When Sc2InGaS6 (scandium indium gallium sulfide) in Cm (+2% equibiaxial strain in (001), other strain components zero) is calculated with DFT (PBE), the theoretical E_gap is 1.53 eV. When PtNi3GeSi in P3m1 is calculated with TPSS, the theoretical E_gap is 0.00 eV. When NbSn2S3Se3 in P3m1 is calculated with DFT-LDA, the theoretical E_gap is 0.00 eV. In the lab, LaMnO3 (orthorhombic perovskite, Pnma) shows a band gap of 1.3 eV. We ran hybrid DFT (HSE06) on lanthanum manganese oxide (LaMnO3) in R-3c and found that its theoretical E_gap is 0.00 eV. We ran DFT-LDA on AlB3N2P2 in P3m1 and found that its theoretical E_gap is 0.62 eV. We ran DFT (PBEsol) on PbMg3S4 (lead magnesium sulfide) in R3m (pressure: 1.5 GPa) and found that its theoretical E_gap is 1.44 eV. We ran DFT (PBE) on WMo2VTe8 (tungsten molybdenum vanadium telluride) in Pmm2 and found that its theoretical E_gap is 0.00 eV. Measurements on Sn (α (gray tin)) find a band gap of 0.0 eV. When hcp elemental tin is calculated with PBE+D3(BJ), the theoretical E_gap is 0.00 eV. We ran HSE06@PBE on Mg3Zn3SSe5 in Cm (+2.25% biaxial strain in the (001) plane, other dimensions held) and found that its theoretical E_gap is 2.45 eV. We ran HSE06@PBE on MoSeTe in P-6m2 (+2% equibiaxial strain in (0001), other strain components zero) and found that its theoretical E_gap is 0.85 eV. We ran hybrid DFT (HSE06) on scandium orthoaluminate (ScAlO3) in Cm (-2.4% axial strain along [100] at fixed cross-section) and found that its theoretical E_gap is 4.99 eV. In experiments on GeO2 (rutile, P42/mnm) at ambient pressure, the band gap is 4.68 eV. When rutile GeO2 in P42/mnm (at 3 GPa) is calculated with TPSS, the theoretical E_gap is 1.42 eV.